Simulation summary

With PET-OMAD-S (machine-learned potential), we obtain for ordered Ge₀.₄Si₀.₆ (space group C2/m, #12) (-1.2% biaxial strain parallel to (001)) a strain energy per atom of 2.596 meV/atom and a mean in-plane normal stress in the tension-positive convention of -1.676 GPa.

With PBE, we obtain for elpasolite FeKRb₂F₆ a theoretical bandgap energy of 1.68 eV.

Calculations on niobium monoxide (NbO) (space group Pm3̄m, #221) with PET-OMat-S (machine-learned potential) yield a G_Hill of 125.3 GPa, a Hill Young's modulus EH of 320.4 GPa, a C11 of 478.2 GPa, a C12 of 122.9 GPa, a C44 of 98.89 GPa and a Hill-averaged Poisson ratio of 0.279.

Calculations on scandium cadmium tin oxide (Sc₂CdSnO₆) (space group P6̄m2, #187) with MACE-MPA-0+D3(BJ) (machine-learned potential) yield a B0 of 138 GPa.

Calculations on palladium boride (Pd₅B) (space group I4/mmm, #139) (-2.4% strain applied along the [110] axis) with WC yield a D(E) averaged from about 0.2 eV below to about 0.2 eV above EF of 0.748 states/eV per atom.

With PBE+D3(BJ), we obtain for TiSnNbS6 (space group P3m1) (+2% uniaxial strain along [11-20]) a D(E) averaged from about 0.2 eV below to about 0.2 eV above EF of 0.309 states/eV per atom, a strain energy per atom of 3.141 meV/atom and a uniaxial stress σ (positive in tension) of 2.636 GPa.

With PBE, we obtain for ZrMo3Fe3Si6 (space group Cmm2) (at 20 GPa) (remark: not the ground state) a net spin moment of 0.41 μ_B/atom.

With MACE-MPA-0 (machine-learned potential), we obtain for TaSiCSn (space group Pmn2₁, #31) (remark: doubtful: it relaxed to a cell whose proportions differ from the given one's by over 8%) an enthalpy of formation of 0.20 eV atom⁻¹.

Calculations on BiCo6InN2 (space group P4/mmm) with PET-OMat-S (machine-learned potential) (remark: without LO-TO splitting) yield a highest Γ-point phonon frequency of 539 cm⁻¹.

With PET-MAD-S 1.6 (machine-learned potential), we obtain for Te (space group C2/m) (remark: doubtful: it relaxed to a cell whose proportions differ from the given one's by over 8%) an average volume per atom of 32.5 Å³/atom. Experiment gives Te (P3121) a volume of 33.99 Å³/atom (diffraction).

With PBEsol+D3(BJ), we obtain for a two-dimensional (2D) nanosheet of bismuth sulfide (Bi₂S₃) (ε_biax = -1% in plane) a strain energy per atom of 1.462 meV/atom and an avg. in-plane σ2D (tension > 0) of -0.684 N/m.

Calculations on intermetallic FePdNi₂ (space group R3m, #160) (-2% strain applied along the [0001] axis) with r2SCAN yield a lattice parameter along the a axis of 2.622 Å, a lattice parameter c of 24.43 Å, a theoretical density of 9.579 g cm⁻³, an average nearest-neighbor distance of 2.493 Å, a minimum distance from Pd to its nearest neighbors of 2.620 Å and a largest Pd–ligand distance in the first coordination shell of 2.624 Å.

With PBEsol, we obtain for nickel monoboride (NiB) (space group P6₃/mmc, #194) (+3% biaxial strain parallel to (0001)) a lattice parameter along the a axis of 3.443 Å, a lattice parameter c of 3.339 Å, a theoretical density of 6.733 g cm⁻³, an average nearest-neighbor distance of 1.913 Å, a minimum distance from Ni to its nearest neighbors of 2.156 Å and a largest Ni–ligand distance in the first coordination shell of 2.156 Å. Experimentally, unstrained NiB (CrB type, Cmcm) has a density of 7.13 g/cm³.

Calculations on 15R-zinc sulfide (space group R3m, #160) (-3% biaxial strain parallel to (0001)) with PBE yield a lattice parameter along the a axis of 3.733 Å, a lattice parameter c of 48.08 Å, a theoretical density of 4.182 g cm⁻³, an average nearest-neighbor distance of 2.321 Å, a minimum distance from Zn to its nearest neighbors of 2.320 Å and a largest Zn–ligand distance in the first coordination shell of 2.348 Å. In experiments on unstrained ZnS (15R, R3m), a = 3.82, c = 46.8 Å (hexagonal axes). In experiments on unstrained ZnS (phase not stated), the density is 4.04 g/cm³.

With r2SCAN+D4, we obtain for lanthanum aluminate (LaAlO₃) (space group Imma, #74) (+3.6% biaxial strain parallel to (001)) an electron band mass of 0.67 m_0.

Calculations on Ge₈Si₇C (space group Cm, #8) (-0.8% strain applied along the [001] axis) with GFN1-xTB (tight binding) yield a strain energy per atom of 0.487 meV/atom and a uniaxial stress σ (positive in tension) of -0.882 GPa.

With PET-OMat-S (machine-learned potential), we obtain for ordered W₀.₇₅Mo₀.₂₅O₃ (space group I4mm, #107) (+0.8% strain applied along the [001] axis) an average volume per atom of 14.4 Å³/atom.

Calculations on ordered RuGe₀.₂₅Si₀.₇₅ (space group Pm, #6) with r2SCAN+rVV10 (remark: doubtful: it includes the strain energy of another functional's geometry) yield an enthalpy of formation of -0.48 eV atom⁻¹.

With rev-vdW-DF2, we obtain for tantalum tungsten telluride (TaWTe₄) (space group P6̄m2, #187) an enthalpy of formation of -0.17 eV atom⁻¹.

Calculations on tungsten molybdenum oxide (W₂MoO₉) (space group Cmmm, #65) (-0.75% strain applied along the [010] axis) with PET-OMAD-S (machine-learned potential) yield an average volume per atom of 14.9 Å³/atom.

Calculations on SnSiN₂O (space group Cc, #9) with MACE-MPA-0 (machine-learned potential) yield a minimum optical phonon frequency ω_min at the Γ point (imaginary modes negative) of 99.44 cm⁻¹.

Calculations on Hg₃S₂Se (space group I4̄m2, #119) with Stillinger-Weber (force field) yield a C44 of 26.85 GPa, a Hill-averaged Poisson ratio of 0.341, a longitudinal sound velocity vl (polycrystalline) of 3.407 km/s, a transverse elastic wave velocity in the polycrystal of 1.675 km/s and a Debye temperature from elastic constants of 188.8 K.

With PBE, we obtain for a two-dimensional (2D) nanosheet of Cd₂PCl (+2.4% in-plane uniaxial strain perpendicular to the shortest lattice vector, other dimensions fixed) (remark: doubtful) an electron affinity (EA) of 4.59 eV.

Calculations on titanium orthosilicate (TiSiO₄) (space group P6₃, #173) with PBEsol yield an average volume per atom of 20.6 Å³/atom.

Calculations on indium copper gallium oxide (InCu₂GaO₄) (space group P3̄m1, #164) with PBEsol yield a B0 of 146 GPa.

With r2SCAN, we obtain for Pb3Sn2ZnSe6 (space group P4mm) (remark: doubtful: the gap is so narrow that the bands may be inverted) an electron band mass of 0.19 m_0.

With PET-OMAD-S (machine-learned potential), we obtain for ordered Mg₀.₅Zn₀.₅O (space group P4mm, #99) (+1.5% strain applied along the [001] axis) an average volume per atom of 9.6 Å³/atom.

Calculations on intermetallic Y₂Ni₈GaAl (space group Cmmm, #65) with r2SCAN (remark: doubtful: it includes the strain energy of another functional's geometry) yield an enthalpy of formation of -0.49 eV atom⁻¹.

With PET-OMAD-S (machine-learned potential), we obtain for Ru₃LaSiSb (space group P6̄m2, #187) an enthalpy of formation of -0.41 eV atom⁻¹.

With PBE, we obtain for silica (SiO₂) (space group Pna2₁, #33) a theoretical bandgap energy of 5.64 eV. When SiO2 (quartz, P3121) is measured, the band gap is 9.0 eV (approximate).

With LDA, we obtain for Ga₆TeSe₂S₃ (space group Cm, #8) (remark: doubtful: it includes the strain energy of another functional's geometry) an enthalpy of formation of -0.62 eV atom⁻¹.

With PBEsol+D3(BJ), we obtain for hexagonal cadmium telluride a C33 of 71.83 GPa, a C44 of 8.87 GPa, a Hill-averaged Poisson ratio of 0.408, a longitudinal sound velocity vl (polycrystalline) of 3.133 km/s, a transverse elastic wave velocity in the polycrystal of 1.236 km/s and a Debye temperature from elastic constants of 130.6 K. As measured, CdTe (zincblende, F-43m) has a Poisson's ratio of 0.41, a longitudinal speed of sound of 3.4 km/s (300 K), a transverse speed of sound of 1.7 km/s (300 K) and a Debye temperature of 160 K (calorimetric, low-temperature limit).